When CaCN2 (R-3m) is calculated with r2SCAN+U ΔSCF, scaled to measurement, the estimated position of the lowest-energy 4f–5d absorption of trivalent cerium is 2.94 eV.

We ran r2SCAN on Fe3Pd13 (Amm2, No. 38) and found that its largest atomic magnetic moment is 3.56 Bohr magnetons, its magnetization is 0.72 T, its abs(P(EF)) is 61 % and its energy of the lowest non-ferromagnetic order relative to the ferromagnetic state is 58 meV per magnetic atom.

When silver niobate (AgNbO3) (R-3, No. 148) is calculated with r2SCAN+rVV10, the volume per atom is 13.3 Å3/atom. In the lab, AgNbO3 (Pbcm) shows a volume of 12.15 Å³/atom (292 K, diffraction).

When Dion–Jacobson CsBa2Ta3O10 is calculated with r2SCAN+rVV10, the surface energy weighted by Wulff facet area fractions is 0.72 J/m^2, the percentage area of the main crystallographic form in the equilibrium habit is 59 %, the flatness of the Wulff polyhedron is 2.79, the degree of elongation of the equilibrium particle shape is 1, the sphericity Ψ of the equilibrium particle shape is 0.76 and the energy of formation of a 5 nm nanocrystal is -3.118 eV per atom.

We ran r2SCAN on HfNbBC (Cmcm) and found that its calculated density is 10.10 g/cm3, its energy relative to competing phases is 67 meV atom⁻¹, its cohesion energy is 7.55 eV per atom and its density of states at the Fermi energy is 0.27 per eV per atom.

When sodium metasilicate (Na2SiO3) (Pnma, No. 62) is calculated with HSE06, the computed E_gap is 5.75 eV.

When CsBiTe2 (C2/c, No. 15) is calculated with HSE06, the computed smallest valence-to-conduction band separation at the same k-point is 2.01 eV and the computed SOC-corrected band gap is 1.28 eV.

When Ca2HfZrO6 (P21/c, No. 14) is calculated with G0W0 with spin-orbit coupling, the computed E_gap is 6.46 eV.